Ba5Bi3 (space group P6_3/mcm) was studied in r2SCAN+rVV10, where its volume equals 44 Å³ per atom.

CoGe (space group Pnma) (no spin) was studied in DFT (r2SCAN), where its volume equals 13 Å³ per atom.

Within DFT (r2SCAN), Zn3Mo2N4 (space group P3m1) is found to have a volume of 11 Å³ per atom.

LaNbSe4 (space group P2/c) was studied in r2SCAN+rVV10, where its volume equals 24 Å³ per atom.

Within DFT (r2SCAN), LiCuMn3Se4 (space group P3m1) is found to have a volume of 22 Å³ per atom.

Nd2Zr3N3 (space group P42/m) (no spin) was studied in DFT (r2SCAN), where its volume equals 18 Å³ per atom.

Within r2SCAN+U+rVV10, ordered AlW0.5Mo0.5O2Cl4 (space group C2/m) is found to have a volume of 19 Å³ per atom.

LiCo3C (space group Pm-3m) was studied in DFT (r2SCAN), where its volume equals 11 Å³ per atom.

MnF3 (space group C2/c) was studied in HSE06+D3, where its volume equals 13 Å³ per atom. In the lab, it shows a volume of 12.55 Å³/atom (diffraction).

Within r2SCAN+rVV10, hR3-CaSi2 is found to have a volume of 22 Å³ per atom. When CaSi2 (P-3m1) is measured, the volume is 22.25 Å³/atom (diffraction).

Within DFT (r2SCAN), Nb3In6Si (space group C2/m) is found to have a volume of 23 Å³ per atom.

Within r2SCAN+rVV10, Al2ZrS5 (space group Cmcm) is found to have a volume of 24 Å³ per atom.

Within DFT (r2SCAN), Zr2W3B3 (space group P2/m) is found to have a volume of 13 Å³ per atom.

Na2SrSn (space group Pmmn) was studied in DFT (r2SCAN), where its volume equals 33 Å³ per atom.

Within DFT (r2SCAN), Mg2ZrAu (space group C2/m) is found to have a volume of 21 Å³ per atom.

Within DFT (r2SCAN), Ba2SnMo2N4 (space group Immm) is found to have a volume of 25 Å³ per atom.

Within DFT (r2SCAN), Tm2S3 (space group R-3c) is found to have a volume of 24 Å³ per atom. As measured, it has a volume of 24.11 Å³/atom (diffraction).

Rb4CaCr3Cl12 (space group R-3) was studied in r2SCAN+rVV10, where its volume equals 26 Å³ per atom.

Within DFT (r2SCAN), TiInC (space group C2/m) is found to have a volume of 16 Å³ per atom.

ScSbF6 (space group Ama2) was studied in r2SCAN+rVV10, where its volume equals 14 Å³ per atom.

Within hybrid DFT (HSE06), PdTi3O8 (space group Pmmm) is found to have a volume of 10 Å³ per atom.

Cu4SnO4 (space group P1) was studied in r2SCAN+rVV10, where its volume equals 12 Å³ per atom.

FeNi2Zn (space group Fm-3m) was studied in DFT (r2SCAN), where its volume equals 12 Å³ per atom.

Within DFT (r2SCAN), NaSmUO5 (space group P2_1/c) is found to have a volume of 14 Å³ per atom.